Task: estimate the r²SCAN+rVV10 result for triclinic SnHgAg$_{2}$Se$_{2}$S$_{2}$ (P1).
Answer: volume 25.5 Å³ per atom

Q: What does DFT-r2SCAN give for orthorhombic TaTi$_{2}$Si$_{6}$ (C222)?
A: The volume is 14.1 Å³ per atom.

Task: estimate the r²SCAN+rVV10 result for cubic Zr$_{4}$As$_{3}$ (I$\bar{4}$3d).
Answer: volume 19.2 Å³ per atom

Task: estimate the DFT-r2SCAN result for orthorhombic Ir$_{3}$Y$_{2}$Si$_{4}$ (Cmce).
Answer: volume 16.2 Å³ per atom

Q: What does DFT-HSE06 give for orthorhombic ZnMgS$_{2}$ (Pna2$_{1}$)?
A: The volume is 21.3 Å³ per atom.

Q: What does DFT-r2SCAN give for tetragonal ZnPt$_{7}$Ge$_{2}$ (I4/mmm)?
A: The volume is 15.9 Å³ per atom.

Task: estimate the DFT-r2SCAN result for orthorhombic Zr$_{6}$ON$_{2}$ (Pnnm).
Answer: volume 16.0 Å³ per atom

Q: What does HSEsol give for monoclinic WBiSbO$_{6}$ (C2)?
A: The volume is 13.6 Å³ per atom.

Q: What does DFT-r2SCAN give for cubic NiAsSe (P2$_{1}$3)?
A: The volume is 16.6 Å³ per atom.
Measurements on NiAsSe (P213) find a volume of 16.66 Å³/atom (diffraction).

Task: estimate the DFT-r2SCAN result for weberite-type NbLa$_{3}$O$_{7}$ (Pnma).
Answer: volume 15.1 Å³ per atom
Measurements on it find a volume of 14.94 Å³/atom (diffraction).

Task: estimate the DFT-r2SCAN result for FeCoSi2 (P21).
Answer: volume 10.7 Å³ per atom

Q: What does optB88-vdW give for rhombohedral Ge$_{3}$Te$_{4}$ (R$\bar{3}$m)?
A: The volume is 28.3 Å³ per atom.

Task: estimate the DFT-r2SCAN result for scheelite-type TcNaO$_{4}$ (I4$_{1}$/a).
Answer: volume 13.6 Å³ per atom

Q: What does DFT-r2SCAN give for triclinic Al$_{11}$Mn$_{4}$ (P$\bar{1}$) (spin-restricted)?
A: The volume is 13.7 Å³ per atom.
Measurements on Al11Mn4 (P-1) find a volume of 14.45 Å³/atom (diffraction).

Task: estimate the DFT-r2SCAN result for AgSbSe (Pnma).
Answer: volume 29.5 Å³ per atom

Q: What does DFT-r2SCAN give for triclinic SnTa$_{8}$Ti$_{7}$C$_{16}$ (P$\bar{1}$)?
A: The volume is 10.8 Å³ per atom.

Task: estimate the r²SCAN+rVV10 result for hexagonal Sn$_{3}$Zr$_{5}$C (P6$_{3}$/mcm).
Answer: volume 20.0 Å³ per atom
Experimentally, it has a volume of 19.82 Å³/atom (diffraction).

Task: estimate the DFT-r2SCAN result for hexagonal Ga$_{2}$Co$_{3}$La (P6/mmm).
Answer: volume 15.5 Å³ per atom

Task: estimate the r²SCAN+rVV10 result for rhombohedral AlGaO$_{3}$ (R32).
Answer: volume 9.0 Å³ per atom

Task: estimate the r²SCAN+rVV10 result for Ag16AuIn15Te24Se8 (P1).
Answer: volume 31.7 Å³ per atom

Task: estimate the DFT-r2SCAN result for perovskite InBiO$_{3}$ (Pna2$_{1}$).
Answer: volume 14.2 Å³ per atom
Experiment gives it a volume of 13.99 Å³/atom (diffraction).

Q: What does DFT-r2SCAN give for monoclinic NiHf$_{2}$As (P2$_{1}$/m)?
A: The volume is 17.0 Å³ per atom.

Q: What does DFT-r2SCAN give for cubic Ga$_{7}$Sr$_{8}$ (P2$_{1}$3)?
A: The volume is 32.1 Å³ per atom.
When it is measured, the volume is 32.43 Å³/atom (diffraction).

Q: What does r²SCAN+rVV10 give for orthorhombic BiTi$_{7}$ (Cmmm)?
A: The volume is 18.2 Å³ per atom.

Task: estimate the DFT-r2SCAN result for anti-bixbyite Mg$_{3}$N$_{2}$.
Answer: volume 12.2 Å³ per atom

Task: estimate the r²SCAN+U result for CrVMoO7 (P-1).
Answer: volume 14.0 Å³ per atom
In the lab, it shows a volume of 13.93 Å³/atom (293 K, diffraction).

Task: estimate the DFT-r2SCAN result for Ta3Al (Pm-3n) (no spin).
Answer: volume 17.4 Å³ per atom

Q: What does DFT-r2SCAN give for orthorhombic Co$_{5}$Fe$_{3}$ (Cmmm)?
A: The volume is 11.3 Å³ per atom.

Task: estimate the DFT-r2SCAN result for hexagonal LaGe$_{2}$ (P6/mmm) (spin-restricted).
Answer: volume 24.2 Å³ per atom

Q: What does DFT-r2SCAN give for triclinic LaB$_{2}$O$_{4}$Cl (P$\bar{1}$)?
A: The volume is 13.6 Å³ per atom.
Experiment gives it a volume of 13.53 Å³/atom (diffraction).

Task: estimate the DFT-r2SCAN result for monoclinic TiSc$_{23}$Y$_{8}$O$_{48}$ (P2).
Answer: volume 12.6 Å³ per atom

Q: What does DFT-r2SCAN give for tetragonal In$_{5}$Mg$_{7}$ (P4/mmm)?
A: The volume is 22.6 Å³ per atom.